monoclinic intermetallic Pt4Zn3Sn3 (space group #10); PET-OMAD-S (machine-learned potential) (remark: without LO-TO splitting); highest phonon wavenumber at q = 0 (without LO–TO splitting) 215 1/cm
ilmenite cadmium titanium oxide; DFT-PBE; theoretical band gap 3.1 eV [experimental value: CdTiO3 (R-3): band gap 4.0 eV (film, 151.04 nm, UV-Vis transmission)]
tetragonal silicon dioxide (space group #119); HSE06@PBE; theoretical band gap 7.5 eV [experimental value: SiO2 (phase not stated): band gap 9.0 eV (indirect)]
Cs2Cd2Br3Cl3 (space group R-3m); PBE0@PBE; theoretical Eg (direct) 2.946 eV
4H-zinc(II) selenide (space group #186), +3.6% biaxial strain parallel to (0001), zero out-of-plane strain; SevenNet-0 (machine-learned potential); strain energy per atom 23.73 meV/atom; direction-averaged in-plane stress σip (positive for tension) 4.103 GPa
tetragonal titania (space group #137), pressure: 4 GPa; DFT-PBE; V/N 10 Å3/atom [experimental value: TiO2 (P42/mnm) at ambient pressure: volume 10.41 Å³/atom (diffraction)]
A-type lutetium(III) oxide, (0001) biaxial strain, ε = -0.75%; PBE+D3 (remark: without LO-TO splitting); highest phonon wavenumber at q = 0 (without LO–TO splitting) 536 1/cm [experimental value: unstrained Lu2O3 (Ia-3): highest zone-centre phonon 612 cm⁻¹ (Raman)]
orthorhombic Re2Se3Te (space group #31); TPSS; mean density of states in a window of roughly ±0.4 eV centred on EF 0.742 states/eV per atom
2H-elemental silver, +0.5% uniaxial strain parallel to [0001]; EAM (force field); strain energy per atom 0.187 meV/atom; σ (uniaxial, tension positive) 0.699 GPa
InGaSbAs (space group R3m); revPBE; V/N 31 Å3/atom
tetragonal BST 50/50 (space group #123), (100) biaxial strain, ε = +1.2%; DFT-PBE; lattice constant c 8.068 Å; crystallographic density Dx 5.371 g cm⁻³; mean NN distance 2.157 Å; shortest bond length from Ti to its first coordination sphere 1.971 Å; d_max from Ti to its first coordination shell 2.063 Å; (100) out-of-plane strain -0.800 %
tetragonal praseodymium iron boride (PrFe4B4) (space group #86); DFT-PBE; cell length a 7.078 Å; lattice constant c 3.802 Å